1. Ni in Fm-3m, no. 225: PET-OMat-S (machine-learned potential) V/N 11 Å³/atom [experiment: volume 10.94 Å³/atom (293 K, diffraction)]
2. BiAsF10 in P4/m: PET-MAD-S 1.6 (machine-learned potential) (remark: doubtful: it includes the strain energy of another functional's geometry) enthalpy of formation -2.0 eV/atom
3. BiSb in R3m, no. 160, (11-20)-oriented surface, 8.9 Å thick: HSEsol ionization energy 4.6 eV
4. ZnMg2O3 in P2/m, no. 10, neutral vacant O site (Va_O) (site 4 of 4), supercell of 48 atoms: r2SCAN+rVV10 theoretical largest energy gap near the Fermi level 2.480 eV, theoretical ε(lowest unoccupied) − ε(highest occupied) 2.480 eV
5. Hf3ZrSe8 in P2/m, P substituting for Se (site 2 of 4), 1 in 16: r2SCAN+rVV10 (remark: doubtful: it includes the strain energy of another functional's geometry) substitutional energy 2.2 eV
6. hexagonal La2O3: vdW-DF2 enthalpy of formation -3.8 eV/atom [experiment: formation enthalpy -428.7 kcal/mol, or -3.718 eV/atom (hexagonal, 298.15 K)]
7. AlTi4Si3 in I4/mmm, no. 139: rev-vdW-DF2 DOS within ~0.4 eV of EF 0.615 states/eV per atom
8. CuNiRu in I4mm, no. 107, (110)-oriented surface, 3.7 Å thick: PBE DOS within ~0.2 eV of EF 1.538 states/eV per atom
9. ordered W0.5Mo0.5O3 in Pm, no. 6: r2SCAN (remark: doubtful) me* 0.86 m_e
10. NbTiO4 in P-421m, no. 113, neutral Ti-on-Nb antisite (Ti_Nb), supercell of 24 atoms: RPBE total magnetic moment per cell 2.599 μB, max. atomic spin moment ms 0.363 μB
11. Co2IrTa in P4/mmm, no. 123, Ir-site Ag (Ag_Ir), 1 out of 8: PBE a 3.783 Å, c 3.692 Å, mean dopant–neighbour distance over the 12 closest atoms 2.685 Å, relative change in mean atomic volume 0.484 %
12. GeSi2C2 in R3m, no. 160: LAK (remark: doubtful: it includes the strain energy of another functional's geometry) enthalpy of formation 0.3 eV/atom